How well do first-principles methods describe alpha-SmB3O6?

Volume. Calculations give 9.95 Å³/atom with HSE06 hybrid DFT, 10.18 Å³/atom with DFT (PBEsol), 9.89 Å³/atom with r2SCAN meta-GGA, 10.19 Å³/atom with PET-OMat-S (machine-learned potential) and 9.93 Å³/atom with PBE0. In the lab it is 10.00 Å³/atom (diffraction).